Calculated properties

1. InGaSeTe in R3m: PBE+D3(BJ) a 4.042 angstrom, lattice constant c 24.76 angstrom, theoretical density 5.561 g/cm3, average nearest-neighbour interatomic distance 2.635 angstrom, mean interlayer d-spacing 8.252 angstrom
2. SnSi5Ge6 in P31m, Sb substituting for Ge (site 3 of 3), 1 in 18: PBE (remark: doubtful) substitution energy E_sub 0.69 eV
3. Ti2WMoSi4 in Pmm2, scandium substitutional on titanium (Sc_Ti) (next to 4 Mo, 6 Si and 2 Ti), site fraction 1/8: PET-OMat-S (machine-learned potential) substitution energy E_sub 0.43 eV
4. BST50 in Pm, arsenic substitutional on oxygen (As_O) (site 4 of 4), site fraction 1/18: PBEsol calculated E_gap (HOMO-LUMO) 0.000 eV
5. MgCd3S4 in R3m, gold substitutional on magnesium (Au_Mg), site fraction 1/4: PBE (remark: doubtful: it includes the strain energy of another functional's geometry) substitution energy E_sub 4.32 eV
6. NaLaTe2 in R-3m: PBEsol atomic volume 33.5 Å^3/atom
7. HfZrO4 in Pc, Cu substituting for Zr, 1 in 4: PBEsol a 5.092 angstrom, lattice parameter b 5.132 angstrom, lattice constant c 5.274 angstrom, mean distance between the dopant and its 7 nearest neighbours 2.134 angstrom, ΔV/V (per-atom volumes) -1.141 %
8. Ge3Si in R3m: PET-OMat-S (machine-learned potential) E_form 0.02 eV atom⁻¹
9. B2 NiAl in Pm-3m, (110) surface, 8.2 Å film: LDA near-Fermi-level density of states (DOS, window half-width ≈ 0.2 eV) 0.536 states/eV per atom
10. spinel copper cobalt sulfide: RPBE near-Fermi-level density of states (DOS, window half-width ≈ 0.4 eV) 0.512 states/eV per atom
11. alumina in R-3, (11-20) surface, film thickness 9.6 Å: PBE calculated smallest direct gap 3.769 eV; vs observed: bulk Al2O3 (alpha (corundum), R-3c): optical gap 8.7 eV (optical absorption)
12. Sc5InN6 in P-3m1, Si substituting for N (site 3 of 3), 1 in 18: PBEsol substitution energy E_sub 6.52 eV